Computed values

formula  symmetry  functional  result  observed
Y3Mg3NiSi2  P-62m  DFT (r2SCAN)  bulk modulus B_0 75 GPa  -
TlAgS2  I-42d  hybrid DFT (HSE06)  volume 25.8 Å3/atom  -
WOBr2  Immm  r²SCAN+U+rVV10  density ρ 6.59 g/cm3; formation energy ΔE_cp relative to the most competing phases 69 meV per atom; Fermi-level density of states 0.10 per eV per atom  WOBr2 (phase not stated): density 6.13 g/cm³
MnInO3  P6_3/mmc  r²SCAN+U  magnetic moment 0.00 Bohr magnetons per atom  -
RbLiMoO4  Cc  hybrid DFT (HSE06)  volume 18.9 Å3/atom  -
Mn6AgZnC2  Fm-3m  DFT (r2SCAN)  volume 12.9 Å3/atom  -
Ca6Pd2Zn  P-62m  DFT (PBEsol)  heat of formation -0.34 eV per atom  -
CaYScO4  Imma  DFT (PBE)  density ρ 3.82 g/cm3; formation energy ΔE_cp relative to the most competing phases 33 meV per atom; energy of cohesion 6.60 eV per atom  -
CoSeBr  Pmmn  r²SCAN+rVV10  volume 20.9 Å3/atom  -
CeBr3  P63/m  DFT (r2SCAN)  largest local moment 1.00 μ_B  -
YUAs2  R-3m  DFT (r2SCAN)  volume 25.1 Å3/atom  -
Mn2(SO4)3  P212121  r²SCAN+U  heat of formation -1.65 eV per atom  Mn2(SO4)3 (phase not stated): formation enthalpy -635 kcal/mol (298 K)
CsZnScSe3  Cmcm  DFT (r2SCAN)  magnetic moment 0.00 Bohr magnetons per atom  -
KRuIrSb2  P4/nmm  DFT (r2SCAN)  magnetic moment 0.00 Bohr magnetons per atom  -
LiScS2  R-3m  DFT (PBE)  density ρ 2.68 g/cm3; formation energy ΔE_cp relative to the most competing phases -71 meV per atom; energy of cohesion 4.75 eV per atom  -
PbF4  F222  DFT (PBE)  volume 25.4 Å3/atom  PbF4 (I4/mmm): volume 14.48 Å³/atom (diffraction)